When cubic BaIn2O4 (Fd-3m) is calculated with mTASK, the calculated Eg (direct) is 3.706 eV. In the lab, BaIn2O4 (monoclinic, P21/c) shows a band gap of 2.8 eV (powder, diffuse reflectance).
When orthorhombic InGaS2Se (Cmc21) (uniaxial strain ε = -1.5% along [010]) is calculated with HSE06+D3(BJ), the average volume per atom is 22.2 Å³ per atom.
When trigonal Nb2W2CN3 (P3m1) is calculated with PET-MAD-S 1.6 (machine-learned potential), the formation enthalpy is -0.68 eV/atom.
We ran HSEsol on orthorhombic Hf2NbRh6Zn3 (Immm) (uniaxial strain ε = -2.25% along [010]) and found that its average volume per atom is 14.5 Å³ per atom.
When monoclinic RbCsAg3AuAs2 (Cm) is calculated with HISS+SOC, the calculated bandgap energy is 1.52 eV.
When monoclinic MoPtGe (P21/m) is calculated with HSE06 hybrid DFT (remark: without LO-TO splitting), the maximum zone-center phonon frequency (no LO-TO splitting) is 271 cm-1.
We ran r2SCAN meta-GGA on orthorhombic TaCoNi (Imma) and found that its average volume per atom is 12.5 Å³ per atom.
We ran optPBE-vdW on orthorhombic Ag2SnSTe2 (Cmc21) and found that its θD from the mean sound velocity is 144.7 K.
When TiP-type molybdenum monocarbide is calculated with HISS, the average volume per atom is 10.1 Å³ per atom.
When tetragonal Fr2KInH2F4 (I4/mmm) is calculated with r2SCAN meta-GGA (remark: doubtful), the mh* (harmonic average over directions) is 5.058 m_e.
We ran DFT-LDA on orthorhombic tin (Cmcm) and found that its calculated bandgap energy is 0.00 eV. In the lab, Sn (α (gray tin), Fd-3m) shows a band gap of 0.0 eV (zero-gap).
We ran OFR2 on tetragonal Pt2CuZn (P4/mmm) and found that its formation enthalpy is -0.37 eV/atom.
We ran DFT-LDA on Al5P4As (I-4) (at 1 GPa) and found that its calculated bandgap energy is 1.37 eV.
When tetragonal LiZn2AlO4 (I-42m) is calculated with DFT (PBEsol), the min. optical phonon freq. at Γ (imag. as negative) is 152.6 cm-1, the average high-frequency dielectric constant is 3.596, the long-wavelength refractive index n∞ averaged over polarisation directions is 1.897 and the ne − no is -0.003.
When tetragonal LaZnGe (P4/nmm) is calculated with HISS, the average volume per atom is 24.3 Å³ per atom.
When 2H-chromium disulfide is calculated with rVV10, the min. optical phonon freq. at Γ (imag. as negative) is 24.66 cm-1.